Computed values

crystal  space group  system  functional  remark  result  expt.
KRbSeBr6  P4_2/mmc, #131  -  MACE-MPA-0 (machine-learned potential)  -  average volume per atom 35.2 A^3/atom  -
Hf4Nb2CN5  P-3m1, #164  -  PET-OMAD-S (machine-learned potential)  -  average volume per atom 11.2 A^3/atom  -
Cd3SeTe2  I-4m2, #119  +1.6% biaxial strain in the (001) plane, other dimensions held  bond-order (force field)  -  energy difference ΔE with respect to the unstrained lattice 4.554 meV per atom; mean in-plane normal stress in the tension-positive convention 1.390 GPa  -
VTe2  -  ultrathin sheet  CHGNet 0.3.0 (machine-learned potential)  -  lowest zone-center optical phonon frequency (negative if imaginary) 64.33 cm^-1  -
Cu4In3AlO8  P2/m, #10  -  r2SCAN meta-GGA  doubtful  direction-averaged hole mass m_h (harmonic mean) 3.233 mₑ  -
Ge2BiSbS5  Cm, #8  -  mBJ  -  direction-averaged hole mass m_h (harmonic mean) 0.204 mₑ  -
simple cubic Sn  -  started as R-3m  DFT (PBE)  doubtful  relative energy E_rel (reference: Pm-3m structure) -13.96 meV per atom  -
2H-WSe2  -  -3% biaxial strain in the (0001) plane  HSE03  -  computed bandgap 1.21 eV  unstrained WSe2 (layered bulk crystal, P63/mmc): band gap 1.32 eV (scanning tunnelling spectroscopy)
La2YAlO6  Pm, #6  -  DFT (PBE)  -  electron band mass 0.55 mₑ  -
GeP  -  ultrathin sheet, -0.5% biaxial strain in its plane  DFT (PBEsol)  -  direction-averaged hole mass m_h (harmonic mean) 0.370 mₑ; energy difference ΔE with respect to the unstrained lattice 0.521 meV per atom; average in-plane stress σ_2D (+ tensile, − compressive) -0.507 N/m  -
Fe2OS  R3m, #160  -  PET-OMat-S (machine-learned potential)  doubtful: it relaxed to a cell whose proportions differ from the given one's by over 8%  lowest zone-center optical phonon frequency (negative if imaginary) -164.9 cm^-1  -
Mg7ZnO8  P2/m, #10  +2.4% shear strain between [100] and [010]  r2SCAN meta-GGA  -  electron band mass 0.38 mₑ  -
Pb3HgSe4  R3m  -  PET-OMAD-S (machine-learned potential)  -  lowest zone-center optical phonon frequency (negative if imaginary) -25.04 cm^-1  -
tetragonal WSi2  -  -  revPBE  without LO-TO splitting  maximum zone-center phonon frequency (no LO-TO splitting) 438 cm^-1  WSi2 (I4/mmm): highest zone-centre phonon 450 cm⁻¹ (film, Raman scattering)
Ba2SrTi3O9  Pm  +2.4% biaxial strain in the (001) plane  WC  -  electron band mass 0.61 mₑ  -
AuCuSb2  P-3m1  -  DFT (PBE)  without LO-TO splitting  maximum zone-center phonon frequency (no LO-TO splitting) 183 cm^-1  -